Within r2SCAN meta-GGA, rocksalt TmN is found to have a static dielectric constant κ of 76.4. Within r2SCAN+U and HSE06, Ni2ZrSnO6 (R3, No. 146) is found to have a static dielectric constant κ of 13.7. MgAs2Te4 (R-3m, No. 166) was studied in r2SCAN and r2SCAN+rVV10, where its static dielectric constant κ equals 126.0. GaCrSe3 (Pnma, No. 62) was studied in r2SCAN and PBEsol+U, where its static dielectric constant κ equals 11.1. BaAg2RuF8 (P2/m, No. 10) was studied in r2SCAN and HSE06, where its static dielectric constant κ equals 8.2. Within r2SCAN and r2SCAN+rVV10, SbSe2 (C2/m, No. 12) is found to have a static dielectric constant κ of 122.0. Within r2SCAN+U and HSE06, NaCoPO4 (P21/c, No. 14) is found to have a static dielectric constant κ of 5.2. CuCoTeO6 (Pc, No. 7) was studied in r2SCAN+U and HSE06, where its static dielectric constant κ equals 12.7. MnVSbO6 (Pbcn, No. 60) was studied in r2SCAN+U and HSE06, where its static dielectric constant κ equals 14.3. Within r2SCAN and r2SCAN+rVV10, CdCN3H6I3 (Cc) is found to have a static dielectric constant κ of 6.3. Within r2SCAN and r2SCAN+rVV10, 6R-PbI2 is found to have a static dielectric constant κ of 15.8. Experiment gives PbI2 (P-3m1) a static permittivity of 20.8 (at 0.5 to 1 MHz). Within r2SCAN meta-GGA, Ca3SeF3 (R-3) is found to have a static dielectric constant κ of 10.8. InCrSbO6 (P42nm) was studied in r2SCAN+U and HSE06, where its static dielectric constant κ equals 24.1. Within r2SCAN meta-GGA, Pb2O(SO4) (C2/m, No. 12) is found to have a static dielectric constant κ of 24.7. Within r2SCAN meta-GGA, AgCu2PS4 (Pmn21, No. 31) is found to have a static dielectric constant κ of 9.6. ZnGa2Se2S2 (C2, No. 5) was studied in r2SCAN meta-GGA, where its static dielectric constant κ equals 9.2. Within r2SCAN meta-GGA, Ca2AlTiSi2O9F (P1, No. 1) is found to have a static dielectric constant κ of 11.9. BaSr(SeO4)2 (R-3, No. 148) was studied in r2SCAN meta-GGA, where its static dielectric constant κ equals 9.2. Within r2SCAN and r2SCAN+rVV10, La4N2Se3 (C2/c, No. 15) is found to have a static dielectric constant κ of 19.0. CrSn2F6 (P-1) was studied in r2SCAN+U+rVV10 and HSE06, where its static dielectric constant κ equals 9.9. Within r2SCAN meta-GGA, orthopyroxene ZnSiO3 is found to have a static dielectric constant κ of 8.3. Sr3TiVO7 (I4mm, No. 107) was studied in r2SCAN+U and PBEsol+U, where its static dielectric constant κ equals 70.9. double perovskite Nd2MgTiO6 was studied in r2SCAN meta-GGA, where its static dielectric constant κ equals 24.0. Experiment gives Nd2MgTiO6 (P21/c) a static permittivity of 25 (polycrystal, microwave parallel-plate resonator). Within r2SCAN and HSE06, spinel Lu2MnS4 is found to have a static dielectric constant κ of 12.1.